According to MACE-MPA-0 (machine-learned potential), CdZnO2 (space group P-4m2) has a formation energy from the elements of -1.3 eV atom⁻¹.
At the revTPSS level, Ti2HfBa3O9 (space group Cmmm) (remark: doubtful: it includes the strain energy of another functional's geometry) shows a formation energy from the elements of -3.2 eV atom⁻¹.
As measured, NdPt3 (Pm-3m) has a volume of 16.72 Å³/atom (diffraction). According to GGA-PBEsol, NdPt3 (space group Pm-3m) has an average volume per atom of 17 A^3/atom.
At the r2SCAN meta-GGA level, TaNbS5 (space group Amm2) shows a mean density of states in a window of roughly ±0.2 eV centred on E_F of 0.504 states/eV per atom.